* Ba2 Ce1 O6 Pt1 in Fm-3m, cubic: r2SCAN meta-GGA lattice parameter a 8.437 Å; vs lab value: a = 8.409 Å (diffraction)
* Heusler NbNi2Ga in Fm-3m, (110) surface, 8.4 Å film: GGA-PBEsol work function φ 4.38 eV
* Mn1 Sn1(10-10) surface in P6/mmm, hexagonal, 12.3 Å film: HISS calculated E_gap 0.00 eV
* Y2GeSb in Cmcm, (001) surface, 4.1 Å film: DFT-LDA ionization potential 3.69 eV
* Cd2SnGeAs4 in C2: MS-PBEl V/N 27.3 Å³/atom
* spinel Si3N4: HSE06 hybrid DFT lattice parameter a 7.711 Å, theoretical density 4.064 g/cm^3, nearest-neighbor distance averaged over all atoms 1.799 Å, mean separation ⟨d⟩ between silicon and its 4 closest neighbors 1.838 Å; vs lab value: a = 7.738 Å (spinel-type high-pressure modification), density 3.93 g/cm³ (γ, structural data)
* Al4 Ca1 Pt1(110) surface in Cmcm, orthorhombic, 4.0 Å film: GGA-PBEsol work function φ 3.81 eV
* Bi1 In3 S6(010) surface in P2_1/m, monoclinic, 7.7 Å film: DFT-LDA (remark: doubtful: it includes the strain energy of another functional's geometry) surface energy 0.54 J m-2
* Au2 Nb1 Zn3(110) surface in P4/mmm, tetragonal, 8.1 Å film: HISS average DOS within approximately ±0.2 eV of the Fermi level 0.261 states/eV per atom
* Ta3FeIr4 in Cmmm: PET-OMat-S (machine-learned potential) V/N 15.4 Å³/atom
* Au2 Co1 Cu3 Sn6 in P3m1, trigonal, Zn at the Cu position (next to 1 Co, 1 Cu and 6 Sn), 1 in 9: GGA-PBEsol average DOS within approximately ±0.4 eV of the Fermi level 0.438 states/eV per atom
* Te4 Ti5(101) surface in I4/m, tetragonal, 13.8 Å film: vdW-DF3-opt1 calculated E_gap 0.00 eV